DFT results

At the DFT (r2SCAN) level, a (100) film of KNa2VO4 (about 14 Å thick (on the ordered crystal's own axes), with Se for the outermost O) shows an electron affinity of 4.48 eV. At the vdW-DF3-opt1 level, the (100) face of baryte (BaO4S) (slab thickness = 13.3 Å) shows an electron affinity of 1.04 eV. According to r²SCAN+rVV10, a two-dimensional structure of Bi2GeSe4 (R-3m) (1 ML) has an electron affinity of 4.82 eV. According to hybrid DFT (HSE06), a two-dimensional structure of Mo4SSe2Te5 (remark: doubtful) has an electron affinity of 3.61 eV. At the HSE12s level, the (010) face of FLaO3Se (P21/m) (slab thickness = 7.4 Å) (remark: doubtful: the cells may differ in a second way, such as a distortion that only some of them made, so their differences needn't come from the stated change) shows an electron affinity of 1.52 eV. According to DFT (PBEsol), the (110) face of CuScSeSrTe2 (Cmcm) (slab thickness = 11.9 Å) has an electron affinity of 3.96 eV. According to hybrid DFT (HSE06), the (001) face of CaS2Sn (P4/nmm) (slab thickness = 11.4 Å) has an electron affinity of 3.05 eV. According to hybrid DFT (HSE06), the (10-10) surface of Ba2SrS3 (P-3m1) (11.4 Å film) has an electron affinity of 2.13 eV. At the r²SCAN+D3(BJ) level, the (010) surface of K4ThO4 (C2/m) (5.6 Å film) shows an electron affinity of 1.37 eV. According to HISS+SOC, the (100) face of Bi2Co2ScTa (Pmn21) (slab thickness = 6.4 Å) has an electron affinity of 3.72 eV. At the SCAN level, the (101) surface of InSb (P42/mnm) (12.0 Å film) shows an electron affinity of 4.13 eV. Experimentally, InSb (F-43m) has an electron affinity of 4.59 eV. According to hybrid DFT (HSE06), the neutral selenium vacancy (site 3 of 3) in a sheet of HfSSe3Sn (24-atom supercell) (remark: doubtful) has an electron affinity of 5.02 eV. According to rMS-RPBEl, the (11-20) face of BInP2 (P3m1) (slab thickness = 9.0 Å) has an electron affinity of 3.95 eV. According to DFT (PBEsol), the (110) face of F2Fe (C2/m) (slab thickness = 9.2 Å) (remark: not the ground state) has an electron affinity of 4.48 eV. According to DFT (LDA), a two-dimensional structure of Pt4S3Se5 (remark: doubtful) has an electron affinity of 4.45 eV. At the hybrid DFT (HSE06) level, the (11-20) surface of AgInSe2 (R-3m) (3.9 Å film) shows an electron affinity of 3.28 eV. At the hybrid DFT (HSE06) level, the neutral tungsten vacancy (12-fold site) in a sheet of STeW (36-atom supercell) shows an electron affinity of 4.55 eV. At the hybrid DFT (HSE06) level, the (100) face of CdHg4Se4Te (I-4m2) (slab thickness = 6.6 Å) shows an electron affinity of 4.31 eV. According to PBEsol+D3, the (010) surface of PBr5 (Pbcm) (8.8 Å film) has an electron affinity of 4.32 eV. According to DFT (PBEsol), the (100) face of CdNa2Se4Si (I-4) (slab thickness = 16.7 Å) has an electron affinity of 3.75 eV. At the DFT (LDA) level, a (010) thin film of AlO3Sc (thickness ≈ 8 Å, indices referred to the ordered cell, Y substituted for the outermost Sc) shows an electron affinity of 1.46 eV. At the BEEF-vdW level, the (11-20) face of C4SiTaZr2 (P3m1) (slab thickness = 6.8 Å) shows an electron affinity of 3.56 eV. At the DFT (LDA) level, the (100) face of ClMoO5PRb (P4/nmm) (slab thickness = 9.7 Å) shows an electron affinity of 4.79 eV. At the DFT (LDA) level, the (001) face of KNO2 (P21/c) (slab thickness = 16.8 Å) shows an electron affinity of 2.73 eV.